Simulation summary

Crystal & Symmetry & Case & Functional & Remark & Result & measured \\
\hline
BN & Fmm2 & - & GGA-PBE & - & calculated smallest direct gap 4.521 eV & BN (hexagonal (h-BN), P63/mmc): smallest direct gap = 6.4 eV (film, 300 K, photocurrent spectroscopy) \\
trigonal HfTaC & No. 156 & constrained to the TiTaC lattice & SevenNet-l3i5 (machine-learned potential) & - & shear modulus (Hill average) 83.91 GPa; Young's modulus (Hill average) 227.4 GPa; elastic constant C11 399.7 GPa; elastic constant C12 196.1 GPa; elastic constant C13 196.9 GPa; elastic constant C33 378.2 GPa & - \\
In3GaAs4 & R3m & - & HSE & - & calculated smallest direct gap 0.339 eV & In0.75Ga0.25As (alloy, F-43m): band gap = 0.57 eV (12 K, band-to-band photoluminescence peak) \\
zincblende cadmium selenide & - & - & PBE0 & - & calculated band gap 2.06 eV & band gap = 1.67 eV (zincblende) \\
Ba2BiTaO6 & R-3 & +1.6% biaxial strain in the (0001) plane & B3LYP+D3(BJ)-ATM & - & calculated band gap 3.98 eV & Ba2BiTaO6 (R-3): band gap = 3.2 eV (film, 40 nm, optical absorption) \\
IrRuCl6 & - & isolated sheet, +2% uniaxial strain along the shortest lattice vector, other dimensions fixed & GGA-PBEsol & - & work function 5.85 eV & - \\
orthorhombic CuAgCr2Ti2S8 & No. 44 & +3% [100] uniaxial strain, lateral dimensions fixed & r²SCAN & - & mean distance to the nearest neighbour 2.379 Å; shortest distance from Ag to its first shell of neighbours 2.440 Å; longest distance from Ag to its first shell of neighbours 2.449 Å & - \\
orthorhombic HfPtGe2 & No. 31 & - & r²SCAN & - & longest distance from Ge to its first shell of neighbours 2.815 Å & - \\
wurtzite gallium arsenide & No. 186 & - & r2SCAN+D3(BJ) & - & elastic constant C33 170.6 GPa; elastic constant C44 38.25 GPa; Poisson's ratio (Hill average) 0.246; Vickers hardness (empirical estimate) 7.103 GPa; longitudinal speed of sound in a polycrystal 5.123 km/s; transverse speed of sound in a polycrystal 2.974 km/s & GaAs (F-43m): Knoop hardness = 750 kgf/mm² (50 g load), longitudinal speed of sound = 5.24 km/s, transverse speed of sound = 3.35 km/s (300 K); GaAs (sphalerite, F-43m): Poisson's ratio = 0.29 \\
monoclinic CsLuC2O6 & No. 15 & P = 20 GPa & GGA-PBEsol & - & mean electron effective mass 1.39 m_e & - \\
rhombohedral Ba2LaTaO6 & No. 148 & (0001) in-plane biaxial strain of +3% & r²SCAN & - & volume 16.8 Å³/atom & - \\
trigonal HfZr2N3 & No. 164 & - & LDA (VWN) & - & density of states within about 0.2 eV of the Fermi level 0.304 states/eV per atom & - \\
AlB2-type hafnium diboride & No. 191 & +3% [0001] uniaxial strain, lateral dimensions fixed & GGA-PBEsol & without LO-TO splitting & highest zone-center phonon frequency 827 cm-1 & - \\
hexagonal MoReSe4 & No. 187 & - & DFT-LDA & doubtful: it includes the strain energy of another functional's geometry & formation energy -0.42 eV/atom & - \\
InGaN2 & P-4m2 & +4.5% uniaxial strain along [001], other dimensions held & SevenNet-l3i5 (machine-learned potential) & - & energy relative to the unstrained cell 17.08 meV/atom; uniaxial stress, positive in tension 8.707 GPa & - \\
Sc2H3P3O9 & P63/m & +1.5% biaxial strain in the (0001) plane & HSE & - & calculated band gap 6.61 eV & - \\